{"compound": "Ba2PCl", "space_group": "R-3m", "system": "+3% uniaxial strain parallel to [1-100]", "method": "LDA", "c lattice constant [Å]": 21.46, "crystallographic density Dx [g cm⁻³]": 4.306, "average nearest-neighbor distance [Å]": 3.159, "minimum distance from P to its nearest neighbors [Å]": 3.121, "first-shell P bond distance (max.) [Å]": 3.152, "average transverse strain [%]": -1.030, "lab value": "unstrained Ba2PCl (R-3m): a = 4.631, c = 22.71 Å (diffraction); unstrained Ba2PCl (anti-α-NaFeO2 type, R-3m): density = 4.01 g/cm³"}